DFT results

compound  space group  case  measured  functional  cell volume per atom [Å³ per atom]
AlSc4YN6  #5  -  -  DFT (PBE)  11.6
NiMnPtCo  #99  -  -  DFT (PBE)  12.6
Fe2Rb4Cs2O5  #12  -  -  PBE+U  24.4
MoReS4  P-6m2  at 6 GPa  -  PBE+D3(BJ)  15.6
α-nickel(II) sulfide  #194  -  volume 13.71 Å³/atom (300 K, diffraction)  CHGNet 0.3.0 (machine-learned potential)  13.3
GaIn3Te2S2  #156  under biaxial strain of +0.75% in the (0001) plane  -  optB88-vdW  31.1
SnGeSi2O8  P3  -  -  MACE-MPA-0 (machine-learned potential)  18.4
orthorhombic nickel monosilicide  #62  under biaxial strain of +0.8% in the (001) plane  unstrained NiSi (Pnma): volume 12.10 Å³/atom (diffraction)  DFT (PBEsol)  11.9
ordered PbS0.375Se0.625  #6  -  -  rev-vdW-DF2  28.3
ordered Ga0.75Al0.25N  #6  -  -  DFT (PBE)  11.5
WNbSSe3  #156  under biaxial strain of -3% in the (0001) plane  -  GFN1-xTB (tight binding)  17.0
InSbSe3  #160  under biaxial strain of -1.5% in the (0001) plane  -  PBEsol+D3  24.9
CuNaTe  #129  -  volume 22.73 Å³/atom (diffraction)  DFT (PBE)  23.2
R-phase bismuth ferrite  -  [1-100] axis strained uniaxially by -1%  unstrained BiFeO3 (R3c): volume 12.40 Å³/atom (10 K, diffraction)  DFT (PBEsol)  12.1
ordered Hf0.4Zr0.6Se2  #12  -  -  DFT (PBE)  22.3
SnZrPb2O6  #99  P4mm ordering, 33% unlike pairs  -  PET-OMat-S (machine-learned potential)  14.6
WNb  #65  [010] axis strained uniaxially by -0.75%  -  optB88-vdW  17.0
ordered InSe0.5S0.5  #6  -  -  MACE-MPA-0+D3(BJ) (machine-learned potential)  28.6
Pb4C3Ge  Amm2  -1% biaxial strain in the (010) plane  -  PET-MAD-S 1.6 (machine-learned potential)  21.8
In3B5N8  #156  -  -  r2SCAN+D3(BJ)  11.4
CsAuTe  Pmma  -2.4% biaxial strain in the (001) plane  unstrained CsAuTe (Pmma): volume 39.55 Å³/atom (diffraction)  DFT (PBEsol)  37.6
PbSi5C3Ge3  #156  -  -  DFT (PBEsol)  15.5
FeHgLiF6  #163  -  -  PBE+U  13.2
Ti2ZrBa3O9  #25  under biaxial strain of +3.6% in the (001) plane  -  DFT (PBE)  14.6
ZnMnCd2Te4  #8  -  -  MACE-MPA-0 (machine-learned potential)  34.1
MoGeSi  I4mm  -  -  PET-OMat-S (machine-learned potential)  14.4
Zn6Hg2S7Se  #156  under biaxial strain of -2% in the (11-20) plane  -  DFT (PBE)  21.7
CuGaRbAs2  #115  -  -  PET-MAD-S 1.6 (machine-learned potential)  26.5
AlB3Sb4  #187  -  -  PBE+D3(BJ)  24.2
CdHgSeTe  R3m  -  -  RPBE  34.6
Al4N3F3  #5  -  -  PET-OMAD-S+D3(BJ) (machine-learned potential)  9.6
ordered Hf0.5Zr0.5O2  #7  -  -  SevenNet-0 (machine-learned potential)  11.5